{"compound": "La₄Pb₃GeO₄", "space_group": "I4mm, No. 107", "system": "on the lattice of La4SnPb3O4", "method": "MACE-MPA-0 (machine-learned potential)", "remark": "without LO-TO splitting", "top zone-centre optical mode [1/cm]": 451}
{"compound": "InGa3P3As", "space_group": "R3m", "system": "-1.5% biaxial strain in the (0001) plane", "method": "GGA-PBEsol", "strain-induced change in total energy [meV atom⁻¹]": 5.162, "half-trace of the in-plane stress tensor (compression negative) [GPa]": -2.567}
{"compound": "CsCl-type ruthenium aluminide", "method": "PET-OMAD-S (machine-learned potential)", "Voigt–Reuss–Hill shear modulus [GPa]": 98.94, "Hill-averaged Young's modulus [GPa]": 255.6, "elastic stiffness c11 [GPa]": 299.8, "elastic stiffness c12 [GPa]": 157.2, "elastic stiffness c44 [GPa]": 123.2, "Poisson's ratio (Voigt–Reuss–Hill average)": 0.292, "lab value": "shear modulus = 106 GPa (polycrystal, experimental column of Table 8), Young's modulus = 267 GPa (B2), Poisson's ratio = 0.28 (polycrystal, experimental column of Table 8)"}
{"compound": "YScAl₂N₄", "space_group": "R3m, No. 160", "method": "GGA-PBEsol", "V/N [Å³/atom]": 10.5}
{"compound": "YZr₃", "space_group": "P4/mmm, No. 123", "method": "PET-OMat-S (machine-learned potential)", "enthalpy of formation [eV atom⁻¹]": 0.09}
{"compound": "SrCaHgGe", "space_group": "I4̄m2, No. 119", "method": "MACE-MPA-0 (machine-learned potential)", "Γ-point frequency of the computational cell's topmost phonon branch [1/cm]": 152.8}
{"compound": "zincblende cobalt mononitride", "system": "-3% uniaxial strain along [110]", "method": "HSE", "calculated band gap E_g [eV]": 0.00}
{"compound": "In₂AlP₃", "space_group": "Cm, No. 8", "method": "LDA", "electronic density of states near the Fermi level (within about 0.2 eV) [states/eV per atom]": 0.354}
{"compound": "HfZn₃", "space_group": "P4/mmm, No. 123", "method": "r²SCAN", "electronic density of states near the Fermi level (within about 0.2 eV) [states/eV per atom]": 0.399, "intraband plasma frequency ω_p (isotropic average) [eV]": 6.172, "ħω_p,ab [eV]": 6.357, "Drude plasma energy ħω_p along the c axis [eV]": 5.784, "directionally averaged resistivity–mean free path product [10⁻¹⁶ Ω m²]": 10.30, "product of resistivity and electron mean free path in the ab plane [10⁻¹⁶ Ω m²]": 9.557}
{"compound": "A15 V₃Al", "method": "MACE-MPA-0 (machine-learned potential)", "frequency of the lowest Γ-point optical mode (negative values denote imaginary frequencies) [1/cm]": 74.62}
{"compound": "SrPdAg₄", "space_group": "F4̄3m, No. 216", "method": "r²SCAN", "λ_ep": 0.434, "conduction-electron mean free path at room temperature [nm]": 8.691}
{"compound": "NbCo₅", "space_group": "Cmmm, No. 65", "system": "on the lattice of NbIr5", "method": "HSE12s", "electronic density of states near the Fermi level (within about 0.2 eV) [states/eV per atom]": 0.357, "spin polarization near the Fermi level [%]": -7.37, "largest on-site spin moment [μB]": 2.676}